Calculated properties

Compound & Space group & Case & Theory & Remark & Calculated band gap [eV] & observed \\
\hline
Si$_{11}$Sn & Pmm2, No. 25 & - & GFN1-xTB (tight binding) & doubtful: the gap is so narrow that the bands may be crossed or inverted & 0.10 & - \\
Al$_2$GeNa$_2$Si & P4mm, No. 99 & - & revTPSS & - & 0.00 & - \\
HfNbTi$_2$O$_8$ & #89 & - & LDA & - & 0.00 & - \\
HfN$_2$Ta & Imm2, No. 44 & - & PBE & - & 0.00 & - \\
Ba$_2$O$_6$SnTi & Amm2, No. 38 & +1% [001] uniaxial strain & PBEsol & - & 2.26 & - \\
yttrium orthotantalate & P$\bar{4}$m2, No. 115 & pressure: 5 GPa & GW (G0W0@PBE) & - & 3.68 & YTaO4 (phase not stated) at ambient pressure: optical gap = 5.0 eV (luminescence excitation spectrum) \\
tetragonal zirconium trialuminide & - & pressure: 7.5 GPa & PBEsol & - & 0.00 & ZrAl3 (tetragonal, I4/mmm) at ambient pressure: band gap = 0 eV (a metal, no gap) \\
HgMg$_2$O$_4$Sn & R3m, No. 160 & - & LDA & - & 0.00 & - \\
ditantalum pentoxide & Pmm2, No. 25 & -2.4% [010] uniaxial strain & HSEsol & - & 3.55 & unstrained Ta2O5 (phase not stated): band gap = 3.9 eV \\
lutetium orthotantalate & P$\bar{4}$m2, No. 115 & - & HSE06@PBE & - & 4.52 & - \\
Mg$_2$Na$_4$S$_3$Se & P1, No. 1 & - & LDA & - & 2.36 & - \\
dipotassium triselenide & Cmc2$_1$, No. 36 & under biaxial strain of -1% in the (010) plane & HSE06@PBE & - & 1.31 & - \\
Mn2Co4GeSb & R-3m & - & PBE & - & 0.00 & - \\
Cl$_6$CrRu & R3, No. 146 & - & rev-vdW-DF2 & - & 0.00 & - \\
MoN$_2$Nb & P$\bar{3}$m1, No. 164 & under biaxial strain of +2% in the (11$\bar{2}$0) plane & PBEsol & - & 0.00 & - \\
CsTlCl3 & Fm-3m & +1% uniaxial strain along [111] & HSE06@PBE & - & 1.65 & unstrained CsTlCl3 (perovskite): optical gap = 2.5 eV (approximate) \\
Hg$_2$Te$_3$Zn & C2, No. 5 & under biaxial strain of +2% in the (001) plane & GW (G0W0@PBE) & - & 1.26 & - \\
GeMgO$_4$Sn$_2$ & Cm, No. 8 & - & rev-vdW-DF2 & - & 1.53 & - \\
aluminium nitride & Fm$\bar{3}$m, No. 225 & under biaxial strain of -0.8% in the (111) plane & GW (G0W0@PBE) & - & 6.23 & unstrained AlN (hexagonal, P63mc): band gap = 6.0 eV \\
HfS$_4$V & I$\bar{4}$m2, No. 119 & pressure: 5 GPa & BLYP & - & 0.00 & - \\
GeSiO4 & P21/c & -1% uniaxial strain along [001] & HSE06@PBE & - & 4.61 & - \\
AsCsFe$_2$Si & I4mm, No. 107 & - & PBEsol & - & 0.00 & - \\
Ba$_2$O$_6$TiZr & Amm2, No. 38 & - & HSEsol & - & 4.27 & Ba2O6TiZr (alloy, Pm-3m): band gap = 3.3 eV (diffuse reflectance) \\
calcium difluoride & Fm$\bar{3}$m, No. 225 & under biaxial strain of +1% in the (001) plane & HSE06@PBE & - & 9.07 & unstrained CaF2 (Fm-3m): band gap = 12.6 eV \\
ordered Si$_{0.5}$Ge$_{0.5}$ & P2$_1$/m, No. 11 & under biaxial strain of +1.2% in the (001) plane & B3LYP & - & 1.61 & Si0.5Ge0.5 (alloy, amorphous): optical gap = 1.43 eV (film, hydrogenated a-Si,Ge:H, about 50 at.% Ge, magnetron sputtered, Tauc plot) \\
ordered Al$_{0.75}$In$_{0.25}$N & Pm$\bar{3}$m, No. 221 & - & HSE06@PBE & - & 3.34 & - \\
Au2CuIn & Pmmm & - & PBEsol & - & 0.00 & - \\
rutile hafnium(IV) oxide & - & - & HSE06@PBE & - & 5.74 & HfO2 (monoclinic, P21/c): band gap = 5.7 eV \\
InGa3Sb3As & Cm & - & r2SCAN & doubtful: so small a gap may close between the k-points & 0.08 & - \\
HfPtSe$_4$ & P2/m, No. 10 & (100) in-plane biaxial strain of +1.6%, no out-of-plane cell relaxation & optB88-vdW & doubtful: the gap is so narrow that the bands may be crossed or inverted & 0.06 & - \\
Cd$_2$HgMgTe$_4$ & Pm, No. 6 & -1.5% [010] uniaxial strain & HSE06@PBE & - & 1.39 & - \\
lithium strontium orthosilicate & P3$_1$21, No. 152 & - & PBE0@PBE & - & 7.27 & - \\